At the r2SCAN+SOC level, S-site Sb in ordered PbS0.25Se0.75 (space group No. 2) (on 1 of 4 sublattice sites) (remark: doubtful: it includes the strain energy of another functional's geometry) shows a substitutional energy of 1.85 eV.
At the PBEsol level, a neutral missing Ta atom (11-fold site) in ordered Ta5Ge2.5Si0.5 (space group No. 22) (32-atom supercell) shows a mean density of states in a window of roughly ±0.4 eV centred on EF of 0.362 states/eV per atom.
According to r2SCAN, Si-site Ge in BeSiSb2 (space group No. 122) (25% Ge doping) has a computed max. energy gap near EF of 0.354 eV and a computed gap between the highest occupied and lowest unoccupied levels of 0.354 eV.
At the MACE-MPA-0 (machine-learned potential) level, strontium tellurate (space group No. 60) shows an atomic volume of 16.0 Å^3/atom. When SrTeO4 (Pbcn) is measured, the volume is 15.40 Å³/atom (295 K, diffraction).
At the r2SCAN+rVV10 level, the (110) face of TiTaNiAu (space group No. 99) (thickness t = 9.0 Å) shows a surface energy σ of 2.38 J m-2.
At the HSE06 level, Zn-site Al (site 2 of 6) in MgZn6O7 (space group No. 160) (4.17% Al doping) shows a computed gap between the highest occupied and lowest unoccupied levels of 0.000 eV.
According to BEEF-vdW, Sb substituting for Mg in chalcopyrite MgSiP2 (space group I-42d) (1 in 16) (remark: doubtful: the moment doesn't fit the electron count, so bands are partly filled on this k-mesh) has a net μ_spin per cell of 0.748 μ_B and a maximum atom-resolved spin moment of 0.128 μ_B.
According to PBEsol, the (100) face of Cs2CaI4 (space group No. 139) (thickness t = 6.0 Å) has an electron affinity of 1.74 eV.
At the HSE06 level, a neutral Si-on-Co antisite (next to 2 Si and 6 V) in VCoSi (space group No. 166) (24-atom supercell, elemental reference states) (remark: doubtful: it includes the strain energy of another functional's geometry) shows a defect formation energy of 0.14 eV.
At the HSE06 level, the (010) face of ordered TlCl0.6Br0.4 (space group No. 12) (thickness t = 4.4 Å) shows an average nearest-neighbour interatomic distance of 3.000 Å, a height difference between the highest and lowest nuclei in the film of 2.724 Å and a closest atom–atom distance of 2.889 Å.
At the HSE06 level, the (11-20) face of LaYBi2 (space group No. 166) (thickness t = 11.3 Å) shows a WF of 3.71 eV.
At the PBEsol level, Ta2NbFe9 (space group No. 166) shows a mean density of states in a window of roughly ±0.4 eV centred on EF of 1.216 states/eV per atom, a spin polarisation of the electronic states near the Fermi level of -9.27 % and a maximum atom-resolved spin moment of 1.542 μ_B.